formula  space group  system  theory  volume [Å³/atom]  experiment
ScIn3O3  P-31m  -  r2SCAN  17.6  -
tetragonal ZrSnF8  P42/m, tetragonal  -  r2SCAN  18.2  -
hexagonal Ti3Cr3GaGe2  P-62m, hexagonal  -  r2SCAN  15.0  -
monoclinic Cu3SnO5  P21/c, monoclinic  -  r²SCAN+rVV10  11.0  -
monoclinic TlCuFe2Se2S2  P2, monoclinic  -  r2SCAN  25.3  -
orthorhombic Zr3Be3Si2B  Cmcm, orthorhombic  -  r2SCAN  13.6  -
tetragonal YGaO3  I41/a, tetragonal  no spin  r2SCAN  12.2  -
CuSiO3  Pmma  -  r2SCAN  11.7  CuSiO3 (R-3): volume = 15.50 Å³/atom (diffraction)
Hf2Sn4Nb2O13  P1  -  r2SCAN  14.8  -
orthorhombic Ba3In2Sb4  Pnma, orthorhombic  no spin  r2SCAN  37.6  -
orthorhombic SrCdAlF7  Cmce, orthorhombic  -  r2SCAN  12.5  -
trigonal Zn3Mo2N4  P-3m1, trigonal  -  r2SCAN  11.0  -
monoclinic SiO2  C2/m, monoclinic  no spin  r2SCAN  15.8  SiO2 (P3221): volume = 12.54 Å³/atom (diffraction)
triclinic V2SiSe5  P-1, triclinic  -  r²SCAN+rVV10  24.4  -
rhombohedral Hf2TiNi9  R-3m, rhombohedral  -  r2SCAN  12.2  -
monoclinic RhZn3Sb3  C2/m, monoclinic  -  r²SCAN+rVV10  21.3  -
ErYO2(SeO4)  I41cd  -  r²SCAN+rVV10  12.3  -
monoclinic CuInO(AsO4)  C2/c, monoclinic  -  r²SCAN+rVV10  12.6  -
orthorhombic Ni3Ga2Ge  Pmma, orthorhombic  -  r2SCAN  13.8  -
Ni2V2O7  C2/c  -  r²SCAN+U  13.2  Ni2V2O7 (P21/c): volume = 11.33 Å³/atom (diffraction)
YCrMoN4  Pnma  -  r2SCAN  13.2  -
tetragonal ThScAu2InSn  P-4m2, tetragonal  -  r2SCAN  25.1  -
trigonal Mn2MoO6  P312, trigonal  -  r²SCAN+U  10.9  -
monoclinic Pd5Te4  C2/m, monoclinic  -  r²SCAN+rVV10  21.8  -
NaGd4H3Br8  Pm  -  r2SCAN  25.2  -
SrFe4Sb12  Im-3  -  r2SCAN  23.1  -
Cs4SrCdTe4  I222  -  r²SCAN+rVV10  47.9  -
layered LiCrO2  -  -  r²SCAN+U+rVV10  8.6  volume = 8.76 Å³/atom (diffraction)
LiCa2BiO  P4/mmm  -  r²SCAN+rVV10  20.2  -
orthorhombic ZnAlMoS4  Imm2, orthorhombic  -  r2SCAN  18.3  -
Ge3Se7  C2221  -  r²SCAN+rVV10  27.6  -
monoclinic AlSi6  C2/c, monoclinic  -  r2SCAN  19.7  -